1. Ca3Mg3TlIn2Si3SbAs2 in P31m: a fit to the RPA's screening (on r2SCAN's bands) inverse screening length μ 1.16 Å⁻¹
2. tetragonal MgNi2Ge2(103) in I4/mmm: RPBE ΔE_H (RPBE) 0.09 eV, ΔE_S (RPBE) -0.83 eV, RPBE adsorption energy difference E_ads(H) − E_ads(S) 0.92 eV
3. hexagonal Mg2In4Te5 in P-6m2: r2SCAN+rVV10 magnetic moment 0.0 μB per atom
4. hexagonal LuCuS2 in P6_3mc: r2SCAN ΔE_f -1.6 eV/atom
5. orthorhombic Ra3Ge2Si2Se in Ima2: r2SCAN+rVV10 V/N 33 Å³ per atom
6. Ta12V4InSe7 in P4mm: r2SCAN+rVV10 calculated band gap 0.0 eV
7. tetragonal LaCo3Al3 in P4/nmm, compare: mixture: RPBE against the same mixture relaxed again energy above the competing-phase mixture (RPBE) 22 meV/atom
8. trigonal CsNaMg8Sb2Te6 in P-3m1: optB86b-vdW ΔE_f -0.8 eV/atom
9. monoclinic HfSn3O8 in P2/m: r2SCAN shear modulus G 101 GPa, Young's modulus (Y) 261 GPa
10. orthorhombic MgCoFeO4 in Imma: r2SCAN V/N 10 Å³ per atom
11. Y2Ge2SCl in P4/nmm: r2SCAN shear modulus G 53 GPa, Young's modulus (Y) 130 GPa
12. monoclinic PtSi15O32 in C2/m: r2SCAN0 ΔE_f -2.7 eV/atom
13. NaLiCr2O7 in Cmcm: r2SCAN+rVV10 V/N 16 Å³ per atom
14. Cu2Sc2O5 in Pna21: HSE06 (remark: the magnetic order is undecided) magnetic moment 0.0 μB per atom
15. K2NiF4-type Ca2SiO4 in I4/mmm: an estimate of Ce³⁺'s light (PBEsol ΔSCF and a learned potential's force constants, scaled to measurement) predicted energy of the 5d–4f luminescence of Ce³⁺ 3.00 eV
16. GaS in P-3c1: rev-vdW-DF2 ΔE_f -0.7 eV/atom; vs measured: GaS (P63/mmc): formation enthalpy -209.3 kJ/mol (298 K)
17. hexagonal Re4TcC3 in P6_3/mmc: r2SCAN V/N 11 Å³ per atom
18. orthorhombic lithium iron(III) oxide(041) in Pnma: r2SCAN surface energy 1.1 J/m2
19. rhombohedral LaNiO3 in R-3c: r2SCAN elongation of the Wulff shape 1, flatness of the minimum-surface-energy crystal shape 1, area fraction of the dominant facet family in the Wulff shape 45 %, ⟨γ⟩_Wulff 1.32 J/m2, formation energy at a particle size of 5 nm -2.369 eV/atom, sphericity of the equilibrium crystal shape 0.93
20. PbSn2O6 in P42/mnm: r2SCAN V/N 13 Å³ per atom
21. orthorhombic AgGaTeSe in I2_12_12_1: HSE06 with spin-orbit coupling HSE06 direct–fundamental gap difference including SOC 0.00 eV, SOC-induced band gap narrowing (HSE06) 0.18 eV
22. Ca6(BrO)2(O2)5 in P-1: HSE06 calculated smallest direct band-gap energy E_g,dir 3.30 eV
23. orthorhombic CaSnSe2 in Imma: r2SCAN+rVV10 V/N 26 Å³ per atom
24. Ag2BeSnS4 in I-4: r2SCAN magnetic moment 0.0 μB per atom